Within r2SCAN+D3(BJ)-ATM, NaLuBi2O6 [R3, #146] is found to have a computed VBM–CBM gap of 1.1 eV. HfTaNbC3 [Imm2, #44] (-1.5% uniaxial strain along [100], other dimensions held) was studied in DFT (r2SCAN) (remark: without LO-TO splitting), where its highest-frequency Γ mode without LO–TO splitting equals 664 cm-1. Ca2GaIO6 [R3, #146] was studied in LC-ωPBE, where its elastic modulus C33 equals 66.44 GPa, its elastic modulus C44 equals 28.52 GPa, its Poisson's ratio from the Hill-averaged bulk and shear moduli equals 0.277, its polycrystalline longitudinal sound velocity equals 4.992 km/s, its transverse acoustic velocity v_T in polycrystalline form equals 2.773 km/s and its Debye temperature from elastic wave velocities equals 372.6 K. Pd2AgSn [P4/mmm] (on the lattice of Au2AgSn) was studied in OFR2 (remark: doubtful), where its average electron speed at the Fermi level equals 6.939 10⁵ m/s. SnSi3 [Imm2, #44] was studied in vdW-DF3-opt1, where its heat of formation equals 0.1 eV/atom. Pd2InHf [Cmmm, #65] was studied in r2SCAN+SOC, where its density of electronic states g(E) within roughly 0.4 eV on either side of the Fermi level equals 0.453 states/eV per atom. Rb3NaAuICl2 [Pm, #6] (+0.75% shear strain between [100] and [010]) was studied in hybrid DFT (HSE06), where its shortest Rb nearest-neighbour distance equals 3.236 Å and its first-shell Rb bond distance (max.) equals 3.687 Å. Within DFT (PBEsol), HfCo2In [Fm-3m, #225] is found to have a heat of formation of -0.3 eV/atom. Within BLYP, CaPbF6 [Fm-3m] is found to have a static k value of 6. YLuTa2O8 [C2, #5] was studied in hybrid DFT (HSE06), where its computed VBM–CBM gap equals 5.7 eV. Within DFT (PBEsol), Al5P2As3 [I-4m2, #119] (at 3 GPa) (remark: without LO-TO splitting) is found to have a highest-frequency Γ mode without LO–TO splitting of 456 cm-1. Within r2SCAN+D3(BJ), Nb4C2SeSTe2 [Cm, #8] is found to have a mean bond length at the S site for 3-fold coordination of 2.494 Å and a mean bond length at the Se site for 3-fold coordination of 2.612 Å. BiS2 [P-1] (on the lattice of BiSe2) was studied in rVV10, where its avg. NN distance r_NN equals 2.473 Å and its mean first-shell distance ⟨R⟩ for the S site equals 2.954 Å. wurtzite H4NF was studied in DFT (r2SCAN), where its computed VBM–CBM gap equals 6.6 eV. thallium tin triiodide [R-3, #148] was studied in r2SCAN0, where its computed VBM–CBM gap equals 3.3 eV. Ruddlesden-Popper barium orthostannate [I4/mmm, #139] was studied in rigid-ion Morse (force field), where its mean atomic volume equals 16 Å³/atom. Experiment gives it a volume of 16.17 Å³/atom (diffraction).